Formula	Symmetry	Case	Theory	Remark	Result	experimental value
YCrPt6	P4/mmm	-	r2SCAN meta-GGA	-	theoretical E$_g$ 0.00 eV	-
tetragonal OsPt$_4$Ni$_3$ intermetallic	I4/mmm	-	MACE-MPA-0 (machine-learned potential)	-	lowest optical phonon frequency at Γ (imaginary shown as negative) 82.12 cm-1	-
orthorhombic FeMg$_5$Cd intermetallic	Ama2	-	GAM	not the ground state	net magnetization 0.32 μB/atom	-
triclinic C$_{28}$H$_{24}$N$_2$O$_4$S$_4$	P$\bar{1}$	2 GPa	r2SCAN+D3(BJ)	-	V/N 9.1 Å³ per atom	C28H24N2O4S4 (P-1) at ambient pressure: volume 10.78 Å³/atom (296 K, diffraction)
monoclinic C$_8$H$_{20}$AuF$_6$N$_4$P	C2/m	1 GPa	HSE06+D3	-	maximum first-shell bond length around gold 2.047 Å; volume change -5.926 %	-
tetragonal Au$_6$InGe (gold indium germanide)	I4/mmm	-	r2SCAN meta-GGA	-	a 5.129 Å; c-axis lattice parameter 11.23 Å; mass density 15.39 g/cm3; nearest-neighbor distance averaged over all atoms 2.796 Å	-
rhombohedral BeCd$_6$Te$_7$ (beryllium cadmium telluride)	R3	-	r2SCAN meta-GGA	-	a 12.00 Å; c-axis lattice parameter 11.13 Å; mass density 5.656 g/cm3; nearest-neighbor distance averaged over all atoms 2.702 Å	-
tetragonal Rb$_2$SrCdBi$_2$ intermetallic	P$\bar{4}$m2	-	PET-OMAD-S (machine-learned potential)	-	G$_{VRH}$ 9.17 GPa; VRH Young's modulus 23.26 GPa; elastic stiffness c11 31.02 GPa; elastic stiffness c12 11.22 GPa; elastic stiffness c13 10.12 GPa; elastic stiffness c33 26.05 GPa	-
orthorhombic PdGeS	Pca2$_1$	(010) in-plane biaxial strain of -0.75%	DFT (PBEsol)	-	strong-absorption onset (α = 10 μm⁻¹) 0.958 eV; R(589 nm) 54.79 %; refractive index n (λ = 589 nm) 4.898; extinction coefficient κ (λ = 589 nm) 2.924; refractive index n (λ = 193 nm) 1.448; extinction coefficient κ (λ = 193 nm) 1.819	-
C4H5NO4Te	P-1	-	DFT-LDA	doubtful	hole conductivity effective mass (directional harmonic mean) 4.732 m_0	-
tetragonal SnPb$_2$Si$_{13}$ (tin lead silicide)	P$\bar{4}$2m	(001) in-plane biaxial strain of -1.2%	r2SCAN meta-GGA	-	a 5.597 Å; c-axis lattice parameter 11.53 Å; mass density 4.131 g/cm3; nearest-neighbor distance averaged over all atoms 2.410 Å; shortest Pb–neighbor distance in the first coordination shell 2.578 Å; maximum first-shell bond length around lead 2.590 Å	-
Pd3In	Pm-3m	-	SCAN+rVV10	-	theoretical E$_g$ 0.00 eV	-
tetragonal V$_2$MoNi intermetallic	P4/mmm	1.5 GPa	DFT-LDA	-	DOS near E$_F$ (about ±0.2 eV) 1.278 states/eV per atom	-
As4Te3	R-3m	on the lattice of As4Se3	TASK	-	DOS near E$_F$ (about ±0.2 eV) 0.169 states/eV per atom	-
tetragonal Pt$_5$CuP (platinum copper phosphide)	P4/mmm	-	DFT-LDA	-	V/N 14.4 Å³ per atom	-
Cd5ZnSTe5	Pmm2	-	GLLB-SC	-	effective mass of electrons 0.09 m_0	-
monoclinic Au$_2$CO$_3$	P2$_1$/m	-	rev-vdW-DF2	-	theoretical minimum direct energy gap 1.029 eV	-
2H-SrNiO$_3$	-	ε_[1$\bar{1}$00] = -3%, uniaxial	r2SCAN meta-GGA	-	V/N 11.7 Å³ per atom	-
CoAg2Ni6Cu6	Fmm2	at 6 GPa	r2SCAN meta-GGA	-	net magnetization 0.36 μB/atom	-
HfZr2S5Te	P1	+2% biaxial strain in the (001) plane	optPBE-vdW	doubtful	effective mass of electrons 0.74 m_0	-
orthorhombic BaCa$_3$O$_4$ (barium calcium oxide)	Cmmm	-	HSE06 hybrid DFT	-	V/N 15.7 Å³ per atom	-
Ti4NbCu3	P4/mmm	-	DFT-LDA	doubtful: it includes the strain energy of another functional's geometry	heat of formation 0.03 eV per atom	-
TaNbBi2P2	Pm	-	HSE06 hybrid DFT	-	theoretical E$_g$ 0.00 eV	-
monoclinic Ti$_2$W$_2$CoPt$_3$Si$_8$	C2/m	16 GPa	r2SCAN meta-GGA	-	DOS near E$_F$ (about ±0.4 eV) 0.410 states/eV per atom	-
Ga2F3	C2/m	-	r2SCAN meta-GGA	-	strong-absorption onset (α = 10 μm⁻¹) 3.429 eV; R(589 nm) 13.39 %; refractive index n (λ = 589 nm) 2.154; extinction coefficient κ (λ = 589 nm) 0.000; refractive index n (λ = 193 nm) 1.422; extinction coefficient κ (λ = 193 nm) 0.994	-
trigonal BaGd$_2$Se$_3$ (barium gadolinium selenide)	P$\bar{3}$m1	-	r2SCAN meta-GGA	not the ground state	DOS near E$_F$ (about ±0.2 eV) 0.505 states/eV per atom; spin polarization near E$_F$ -16.23 %; G$_{VRH}$ 32.67 GPa; VRH Young's modulus 83.52 GPa; elastic stiffness c11 101.9 GPa; elastic stiffness c12 32.73 GPa	-
cubic RbTaO$_3$	-	-	HSE06 hybrid DFT	-	theoretical minimum direct energy gap 3.935 eV	-
tetragonal Ta$_2$MnNi intermetallic	P4/mmm	-	DFT (PBEsol)	-	mass density 14.13 g/cm3; nearest-neighbor distance averaged over all atoms 2.621 Å; a 3.038 Å; c-axis lattice parameter 6.055 Å; avg. NN distance at the Ni site (14 neighbors) 2.810 Å	-
CoNi8	I4/mmm	-	DFT (PBEsol)	-	net magnetization 0.75 μB/atom	-
orthorhombic CaNiOS	Cmc2$_1$	-	DFT (PBEsol)	-	V/N 15.3 Å³ per atom	-
cubic Ag$_3$TlZrS$_4$ (silver thallium zirconium sulfide)	P$\bar{4}$3m	-	BEEF-vdW	-	hole conductivity effective mass (directional harmonic mean) 0.906 m_0; G$_{VRH}$ 5.24 GPa; VRH Young's modulus 14.81 GPa; elastic stiffness c11 46.80 GPa; elastic stiffness c12 19.00 GPa	-
rhombohedral Ga$_3$AsTe$_3$	R3m	-	optB88-vdW	-	DOS near E$_F$ (about ±0.2 eV) 0.286 states/eV per atom	-